{"formula": "half-Heusler LiMgBi", "sg": "F-43m", "xc": "DFT (PBEsol)", "bulk modulus K [GPa]": 34}
{"formula": "SrMgC2O6", "sg": "R-3", "xc": "DFT (PBEsol)", "bulk modulus K [GPa]": 88}
{"formula": "SiC3O8", "sg": "C2, no. 5", "xc": "r2SCAN meta-GGA", "bulk modulus K [GPa]": 97}
{"formula": "ScNa2O6Cl", "sg": "R-3, no. 148", "xc": "SOGGA", "bulk modulus K [GPa]": 141}
{"formula": "Ni2PdCo", "sg": "R3m, no. 160", "xc": "EAM (force field)", "bulk modulus K [GPa]": 151}
{"formula": "MnRu3La2", "sg": "R-3m, no. 166", "xc": "DFT (PBEsol)", "bulk modulus K [GPa]": 138}
{"formula": "Hf2Ti3Mn", "sg": "R-3m", "xc": "DFT (PBEsol)", "bulk modulus K [GPa]": 133}
{"formula": "HfLa2N", "sg": "Immm, no. 71", "xc": "DFT (PBEsol)", "bulk modulus K [GPa]": 48}
{"formula": "LaN", "sg": "P63/mmc", "xc": "DFT (PBEsol)", "bulk modulus K [GPa]": 110, "experimental value": "LaN (Fm-3m): bulk modulus = 135.5 GPa (powder, high-pressure XRD)"}
{"formula": "LaNiGe2Sn", "sg": "I4mm, no. 107", "xc": "HSE06 hybrid DFT", "bulk modulus K [GPa]": 90}
{"formula": "TiHfGe2Te2", "sg": "P4mm, no. 99", "xc": "DFT (PBEsol)", "bulk modulus K [GPa]": 102}
{"formula": "Ga7NP3As3", "sg": "R3m, no. 160", "xc": "PET-OMat-S+D3(BJ) (machine-learned potential)", "bulk modulus K [GPa]": 77}
{"formula": "SnCuZr", "sg": "P6_3mc, no. 186", "xc": "DFT (PBEsol)", "bulk modulus K [GPa]": 119}
{"formula": "AlIn2Sc2N5", "sg": "C2/m, no. 12", "xc": "PET-OMat-S (machine-learned potential)", "bulk modulus K [GPa]": 176}
{"formula": "Ni5Os", "sg": "Cmmm, no. 65", "xc": "DFT (PBEsol)", "bulk modulus K [GPa]": 262}
{"formula": "Ge3S2Te", "sg": "P-3m1, no. 164", "xc": "DFT (PBEsol)", "bulk modulus K [GPa]": 66}
{"formula": "Cd2HgZnTe4", "sg": "P-4m2", "xc": "Stillinger-Weber (force field)", "bulk modulus K [GPa]": 45}
{"formula": "Ge4SSeTe2", "sg": "R-3m, no. 166", "xc": "PET-MAD-S 1.6 (machine-learned potential)", "bulk modulus K [GPa]": 56}
{"formula": "Ba4S3O", "sg": "C2/m, no. 12", "xc": "DFT (PBEsol)", "bulk modulus K [GPa]": 47}
{"formula": "GaTiSc2C", "sg": "P4/mmm, no. 123", "xc": "HISS", "bulk modulus K [GPa]": 132}
{"formula": "BaRbSb", "sg": "P4/nmm, no. 129", "xc": "PET-OMat-S+D3(BJ) (machine-learned potential)", "bulk modulus K [GPa]": 16}
{"formula": "Ir3CaB", "sg": "Pm-3m, no. 221", "xc": "HSE06 hybrid DFT", "bulk modulus K [GPa]": 219}
{"formula": "NiCoHfSi2", "sg": "I-4m2, no. 119", "xc": "DFT (PBEsol)", "bulk modulus K [GPa]": 188}
{"formula": "Al5IrTi2", "sg": "C222, no. 21", "xc": "PET-OMat-S (machine-learned potential)", "bulk modulus K [GPa]": 124}
{"formula": "Mg4SrBaAs4", "sg": "C2/m, no. 12", "xc": "DFT (PBEsol)", "bulk modulus K [GPa]": 50}
{"formula": "LuTaO4", "sg": "Cmcm", "xc": "DFT (PBEsol)", "bulk modulus K [GPa]": 68}
{"formula": "Ag2Sc2C", "sg": "R-3m, no. 166", "xc": "DFT (PBEsol)", "bulk modulus K [GPa]": 96}
{"formula": "SnZnLi2Te4", "sg": "I-42m, no. 121", "xc": "DFT (PBEsol)", "bulk modulus K [GPa]": 29}
{"formula": "Ga2InBSb3P", "sg": "Cm, no. 8", "xc": "PET-OMAD-S (machine-learned potential)", "bulk modulus K [GPa]": 56}
{"formula": "CdHgSSe", "sg": "R3m, no. 160", "xc": "DFT (PBEsol)", "bulk modulus K [GPa]": 56}
{"formula": "IrAuTe2", "sg": "R-3m, no. 166", "xc": "DFT (PBEsol)", "bulk modulus K [GPa]": 89}
{"formula": "Ga4HgP4S", "sg": "R3m, no. 160", "xc": "DFT (PBEsol)", "bulk modulus K [GPa]": 80}